DFT results

Ba3NdCoO6 (R-3c)
functional: PBE+U
a: 10.34 Å
lattice constant c: 11.69 Å

monoclinic HfNb2C3 (C2/m, #12), C2/m order with 44% unlike pairs
functional: DFT (PBE)
a: 10.64 Å
cell length b: 3.201 Å
lattice constant c: 9.075 Å
crystal density: 9.519 g/cc
mean distance to the closest neighbouring atom: 2.243 Å
interaxial angle β in the conventional cell: 115.4 degrees

8H-ZnS (P63mc)
functional: DFT (PBE)
a: 3.849 Å
lattice constant c: 25.17 Å
crystal density: 4.008 g/cc
mean distance to the closest neighbouring atom: 2.358 Å
measured: a = 3.82, c = 24.96 Å (8H); ZnS (phase not stated): density 4.09 g/cm³ (300 K)

Si2GeO6 (C2)
functional: DFT (PBEsol)
a: 8.656 Å
cell length b: 4.922 Å
lattice constant c: 5.522 Å
crystal density: 3.174 g/cc
mean distance to the closest neighbouring atom: 1.650 Å
interaxial angle β in the conventional cell: 90.65 degrees

orthorhombic magnesium chromite (Cmc21, #36)
functional: DFT (PBE)
a: 2.916 Å
cell length b: 9.396 Å
lattice constant c: 9.763 Å
crystal density: 4.774 g/cc
mean distance to the closest neighbouring atom: 1.994 Å
minimum distance from O to its nearest neighbors: 1.967 Å
measured: MgCr2O4 (spinel, Fd-3m): density 4.41 g/cm³ (X-ray density)

orthorhombic YScInN3 (Cmmm, #65)
functional: DFT (PBEsol)
a: 4.684 Å
cell length b: 14.02 Å
lattice constant c: 4.668 Å
crystal density: 6.299 g/cc
mean distance to the closest neighbouring atom: 2.287 Å

hexagonal ordered Mg0.5Zn0.5 (P63/mmc, #194), +2% biaxial strain in the (0001) plane
functional: DFT (PBEsol)
a: 5.329 Å
lattice constant c: 8.699 Å
crystal density: 4.176 g/cc
mean distance to the closest neighbouring atom: 2.767 Å
minimum distance from Mg to its nearest neighbors: 2.699 Å
longest Mg–X distance (X = first-shell neighbor): 3.277 Å

orthorhombic LuHf2Zr (Pmm2, #25)
functional: DFT (PBEsol)
a: 3.220 Å
cell length b: 5.077 Å
lattice constant c: 5.597 Å
crystal density: 11.31 g/cc
mean distance to the closest neighbouring atom: 3.133 Å

hexagonal ordered Sc0.25Ga0.75N (P-6m2, #187), at 6 GPa
functional: DFT (PBE)
a: 3.450 Å
lattice constant c: 8.952 Å
crystal density: 5.583 g/cc
mean distance to the closest neighbouring atom: 1.992 Å
minimum distance from N to its nearest neighbors: 1.992 Å
longest N–X distance (X = first-shell neighbor): 2.288 Å

orthorhombic Mn2Fe2PdNi11 (Amm2, #38), -1% biaxial strain in the (100) plane
functional: DFT (PBEsol)
a: 3.565 Å
cell length b: 14.02 Å
lattice constant c: 7.002 Å
crystal density: 9.239 g/cc
mean distance to the closest neighbouring atom: 2.434 Å
minimum distance from Fe to its nearest neighbors: 2.418 Å

orthorhombic Hf3Ti4N7 (Immm, #71)
functional: DFT (PBE)
a: 3.108 Å
cell length b: 4.386 Å
lattice constant c: 21.76 Å
crystal density: 9.238 g/cc
mean distance to the closest neighbouring atom: 2.159 Å

wurtzite GaP (P63mc)
functional: DFT (PBE)
a: 3.882 Å
lattice constant c: 6.395 Å
crystal density: 4.008 g/cc
mean distance to the closest neighbouring atom: 2.381 Å
measured: GaP (P63mc): a = 3.842, c = 6.335 Å (nanostructure, synchrotron X-ray diffraction); GaP (zincblende, F-43m): density 4.13 g/cm³ (300 K)

monoclinic CoPt3GeSi3 (Pm, #6), -0.75% uniaxial strain along [100]
functional: DFT (PBE)
a: 5.462 Å
cell length b: 3.580 Å
lattice constant c: 6.018 Å
crystal density: 11.30 g/cc
mean distance to the closest neighbouring atom: 2.402 Å
minimum distance from Ge to its nearest neighbors: 2.436 Å

GeBi2Sb2Te7 (P3m1)
functional: rev-vdW-DF2
a: 4.346 Å
lattice constant c: 23.82 Å
crystal density: 6.934 g/cc
mean distance to the closest neighbouring atom: 3.055 Å
minimum distance from Bi to its nearest neighbors: 3.074 Å
longest Bi–X distance (X = first-shell neighbor): 3.271 Å

monoclinic ordered Ta0.25Nb0.75S2 (P2/m, #10), +1.5% biaxial strain in the (001) plane
functional: DFT (PBEsol)
a: 6.305 Å
cell length b: 3.343 Å
lattice constant c: 10.93 Å
crystal density: 5.165 g/cc
mean distance to the closest neighbouring atom: 2.427 Å
minimum distance from Nb to its nearest neighbors: 2.427 Å

tetragonal LaRhGe3 (I4mm, #107), -2.4% biaxial strain in the (110) plane
functional: r2SCAN meta-GGA
a: 4.435 Å
lattice constant c: 9.837 Å
crystal density: 7.898 g/cc
mean distance to the closest neighbouring atom: 2.563 Å
minimum distance from Ge to its nearest neighbors: 2.384 Å
longest Ge–X distance (X = first-shell neighbor): 2.693 Å
measured: unstrained LaRhGe3 (I4mm): a = 4.423 Å (single crystal, 300 K, single-crystal X-ray diffraction)